Computed values

Within r2SCAN shifted to the HSE06 gap+SOC, Na3AlBi2 intermetallic [Ibam] is found to have a refractive index n_a at 589 nm of 3.16, an index of refraction for b-polarized light (589 nm) of 3.83 and a n_c(589 nm) of 3.87.
Within r2SCAN shifted to the HSE06 gap, RuS2 [Pnnm] is found to have a refractive index n_a at 589 nm of 4.33, an index of refraction for b-polarized light (589 nm) of 4.09 and a n_c(589 nm) of 3.97.
Within r2SCAN shifted to the HSE06 gap, NaPO3 (sodium metaphosphate) [P-1] is found to have a refractive index n_a at 589 nm of 1.52, a RI at 589 nm (vibration direction 36° from b) of 1.53 and a refractive index at 589 nm at 41° to the c axis of 1.55. Experiment gives NaPO3 (phase not stated) a refractive index of 1.478 (at 589 nm, soluble form, single index listed).
Within r2SCAN shifted to the HSE06 gap, Ca2SiF8 [C2/m] is found to have an index of refraction for b-polarized light (589 nm) of 1.42, a refractive index at 589 nm at 13° to the c axis of 1.44 and a refractive index at 589 nm for light polarized at 32° to a of 1.44.
Li4GaSbO6 [C2] was studied in r2SCAN shifted to the HSE06 gap, where its index of refraction at 589 nm for light polarized perpendicular to the ab-plane equals 1.79, its index of refraction for b-polarized light (589 nm) equals 1.83 and its refractive index n_a at 589 nm equals 1.83.
Ba2Sr2BiSbO [I4mm] was studied in r2SCAN+rVV10 shifted to the HSE06 gap, where its ordinary index n_o at 589 nm (E ⊥ c) equals 3.23 and its n_c(589 nm) equals 3.28.
the strontium scandium arsenide Sr3ScAs3 [Pnma] was studied in r2SCAN+rVV10 shifted to the HSE06 gap, where its refractive index n_a at 589 nm equals 3.59, its index of refraction for b-polarized light (589 nm) equals 3.39 and its n_c(589 nm) equals 3.62.
Within r2SCAN+rVV10 shifted to the HSE06 gap, β-lead monoxide [Pbcm] is found to have a refractive index n_a at 589 nm of 2.57, an index of refraction for b-polarized light (589 nm) of 2.58 and a n_c(589 nm) of 2.69. Experimentally, it has a refractive index of 2.61 (mineral optics) and a refractive index of 2.51 (massicot, at 589 nm).
C4H8F2O6Pb2S2 [C2/c] was studied in r2SCAN shifted to the HSE06 gap+SOC, where its index of refraction for b-polarized light (589 nm) equals 1.78, its index of refraction at 589 nm almost perpendicular to the ab-plane equals 1.79 and its refractive index at 589 nm for light polarized at 3° to a equals 1.80.
Within r2SCAN+rVV10 shifted to the HSE06 gap, C14H18Cl2N2O2 [P-1] is found to have a RI at 589 nm (vibration direction 51° from b) of 1.63, a refractive index at 589 nm for light polarized at 30° to a of 1.79 and a RI at 589 nm (vibration direction 39° from b) of 1.92.
C6H16Br6N4O4Re [P-1] was studied in r2SCAN+rVV10 shifted to the HSE06 gap, where its refractive index at 589 nm at 64° to the c axis equals 1.81, its refractive index at 589 nm at 30° to the c axis equals 1.95 and its RI at 589 nm (vibration direction 32° from b) equals 2.10.
Within r2SCAN+rVV10 shifted to the HSE06 gap, AcUS4 [C2/c] is found to have an index of refraction at 589 nm for light polarized perpendicular to the ab-plane of 2.61, an index of refraction for b-polarized light (589 nm) of 2.76 and a refractive index n_a at 589 nm of 2.97.
Within r2SCAN+rVV10 shifted to the HSE06 gap, the radium europium chloride RaEuCl4 [P4/mmm] is found to have an ordinary index n_o at 589 nm (E ⊥ c) of 1.71 and a n_c(589 nm) of 1.72.
Ag2NiFeF7 [Imma] was studied in r2SCAN+U shifted to the HSE06 gap, where its refractive index n_a at 589 nm equals 1.67, its index of refraction for b-polarized light (589 nm) equals 1.72 and its n_c(589 nm) equals 1.72.
Within r2SCAN+rVV10 shifted to the HSE06 gap, C32H24N2O8Rh2 [C2/m] is found to have a refractive index at 589 nm at 17° to the c axis of 1.69, a refractive index at 589 nm for light polarized at 53° to a of 1.77 and an index of refraction for b-polarized light (589 nm) of 2.11.
Within r2SCAN+rVV10 shifted to the HSE06 gap, the potassium bismuth fluoride K4BiF [Cmcm] is found to have a refractive index n_a at 589 nm of 2.72, an index of refraction for b-polarized light (589 nm) of 3.12 and a n_c(589 nm) of 3.07.
Li3SnSiO4(BO3) [P21/m] was studied in r2SCAN shifted to the HSE06 gap, where its index of refraction for b-polarized light (589 nm) equals 1.64, its refractive index at 589 nm for light polarized at 24° to a equals 1.65 and its refractive index at 589 nm at 17° to the c axis equals 1.70.
Li2CrV(P2O7)2 [P1] was studied in r2SCAN+U shifted to the HSE06 gap, where its RI at 589 nm (vibration direction 32° from b) equals 1.66, its refractive index at 589 nm at 26° to the c axis equals 1.68 and its refractive index at 589 nm for light polarized at 17° to a equals 1.70.
Within r2SCAN+U shifted to the HSE06 gap, the strontium yttrium tungsten oxide Sr2YWO6 [P21/c] is found to have an index of refraction at 589 nm for light polarized perpendicular to the ab-plane of 1.77, an index of refraction for b-polarized light (589 nm) of 1.95 and a refractive index n_a at 589 nm of 1.98.
K3PaGe2Te6 [C2/m] was studied in r2SCAN+rVV10 shifted to the HSE06 gap, where its index of refraction at 589 nm for light polarized perpendicular to the ab-plane equals 2.85, its refractive index n_a at 589 nm equals 4.08 and its index of refraction for b-polarized light (589 nm) equals 4.08.
Within r2SCAN+rVV10 shifted to the HSE06 gap, K2NaP [P63/mmc] is found to have an ordinary index n_o at 589 nm (E ⊥ c) of 2.89 and a n_c(589 nm) of 2.98.
the barium neptunium chloride Ba2NpCl8 [C2/m] was studied in r2SCAN+rVV10 shifted to the HSE06 gap, where its index of refraction for b-polarized light (589 nm) equals 1.94, its refractive index at 589 nm at 6° to the c axis equals 1.96 and its refractive index at 589 nm nearly parallel to a* equals 2.00.
the bismuth nickel palladium oxide Bi2NiPdO6 [P21/c] was studied in r2SCAN+U shifted to the HSE06 gap, where its index of refraction at 589 nm almost perpendicular to the ab-plane equals 3.33, its index of refraction for b-polarized light (589 nm) equals 3.45 and its refractive index at 589 nm for light polarized at 6° to a equals 3.71.
Rb3UNp3Se8 [R-3m] was studied in r2SCAN+rVV10 shifted to the HSE06 gap, where its ordinary index n_o at 589 nm (E ⊥ c) equals 2.82 and its n_c(589 nm) equals 2.17.
C14H16N2S2 [P21/c] was studied in r2SCAN+rVV10 shifted to the HSE06 gap, where its refractive index at 589 nm for light polarized at 6° to a equals 1.64, its index of refraction for b-polarized light (589 nm) equals 1.84 and its index of refraction at 589 nm almost perpendicular to the ab-plane equals 2.16.
C11H7ClN4O [P-1] was studied in r2SCAN+rVV10 shifted to the HSE06 gap, where its RI at 589 nm (vibration direction 43° from b) equals 1.53, its refractive index at 589 nm at 42° to the c axis equals 2.06 and its refractive index at 589 nm at 49° to the c axis equals 2.25.
the strontium lead bismuth phosphide Sr2PbBiP [P21/m] was studied in r2SCAN shifted to the HSE06 gap+SOC, where its index of refraction for b-polarized light (589 nm) equals 1.74, its refractive index at 589 nm at 23° to the c axis equals 3.21 and its refractive index at 589 nm for light polarized at 10° to a equals 3.86.
Within r2SCAN shifted to the HSE06 gap+SOC, TlBi(SeO4)2 [R-3] is found to have an ordinary index n_o at 589 nm (E ⊥ c) of 2.00 and a n_c(589 nm) of 2.02.
the potassium thulium scandium selenide K3Tm2ScSe6 [C2/m] was studied in r2SCAN+rVV10 shifted to the HSE06 gap, where its index of refraction at 589 nm for light polarized perpendicular to the ab-plane equals 2.33, its index of refraction for b-polarized light (589 nm) equals 2.53 and its refractive index n_a at 589 nm equals 2.53.
Within r2SCAN+rVV10 shifted to the HSE06 gap, C10H10O7 [P-1] is found to have a refractive index at 589 nm for light polarized at 39° to a of 1.47, a RI at 589 nm (vibration direction 25° from b) of 1.87 and a refractive index at 589 nm for light polarized at 51° to a of 1.88.
Within r2SCAN+rVV10 shifted to the HSE06 gap, C23H14Br2O [P-1] is found to have a RI at 589 nm (vibration direction 40° from b) of 1.70, an index of refraction at 589 nm for light polarized perpendicular to the ab-plane of 2.09 and a refractive index at 589 nm for light polarized at 16° to a of 2.17.
skutterudite Sn3Ir2Se3 [R-3] was studied in r2SCAN shifted to the HSE06 gap, where its ordinary index n_o at 589 nm (E ⊥ c) equals 4.38 and its n_c(589 nm) equals 4.39.